According to PBEsol, Sc3Co4Sn (space group R-3m, #166) has an atomic volume of 14.4 Å3/atom.
According to r²SCAN+rVV10, ZnAlSbTe (space group I212121, #24) has an atomic volume of 28.7 Å3/atom.
At the r2SCAN level, Cd14SnSe16 (space group Cm) shows an atomic volume of 29.0 Å3/atom.
According to r2SCAN, TlY3O6 (space group R-3) has an atomic volume of 15.0 Å3/atom.
According to r2SCAN, Ce3Si3N (space group Cmcm, #63) has an atomic volume of 21.9 Å3/atom.
At the r²SCAN+rVV10 level, NaLiSiB3 (space group R-3m, #166) shows an atomic volume of 13.8 Å3/atom.
At the r²SCAN+rVV10 level, BaCd4Al12TeSe8S12 (space group Fmm2, #42) shows an atomic volume of 24.5 Å3/atom.
According to r2SCAN, Mn5FeCr6N12 (space group P4/mmm) has an atomic volume of 9.0 Å3/atom.
At the r²SCAN+rVV10 level, LiMoTe2Cl (space group R3m, #160) shows an atomic volume of 23.5 Å3/atom.
At the r2SCAN level, TiPd5Te (space group P4/mmm) shows an atomic volume of 17.1 Å3/atom.
According to r2SCAN, Mg7Be16N15 (space group C2/m, #12) has an atomic volume of 7.6 Å3/atom.
At the HSE06 level, Cu2BeSiSe2S2 (space group Pc, #7) shows an atomic volume of 18.4 Å3/atom.
At the r²SCAN+rVV10 level, MnTaW6Se16 (space group Amm2, #38) shows an atomic volume of 20.8 Å3/atom.
According to r2SCAN, Ir2Ga2Al (space group I4/mmm, #139) has an atomic volume of 14.1 Å3/atom.
At the r2SCAN level, HgZn2 (space group P-3m1, #164) shows an atomic volume of 17.9 Å3/atom.
According to r2SCAN, NaNb9C6S6 (space group P-31m, #162) has an atomic volume of 15.5 Å3/atom.
At the r2SCAN level, BiHfTaO6 (space group P312) shows an atomic volume of 13.7 Å3/atom.
At the r²SCAN+rVV10 level, CsIr2B2 (space group I4/mmm, #139) shows an atomic volume of 20.3 Å3/atom.
According to r2SCAN, PdTi4Te8 (space group P-3m1, #164) has an atomic volume of 26.8 Å3/atom.
According to r2SCAN, MgZr12Al3 (space group P-6m2, #187) has an atomic volume of 21.4 Å3/atom.
At the r2SCAN level, ZrZn3 (space group P63/mmc, #194) shows an atomic volume of 16.0 Å3/atom.
Experimentally, CaSnO3 (R-3) has a volume of 13.29 Å³/atom (diffraction). At the HSE06 level, ilmenite-type calcium stannate shows an atomic volume of 13.3 Å3/atom.
Experimentally, Ag2Se (P212121) has a volume of 19.86 Å³/atom (290 K, diffraction). According to r2SCAN, Ag2Se (silver selenide) (space group Cmcm, #63) has an atomic volume of 19.2 Å3/atom.
At the r2SCAN level, Zn14InGa3O20 (space group Cmc21, #36) shows an atomic volume of 11.7 Å3/atom.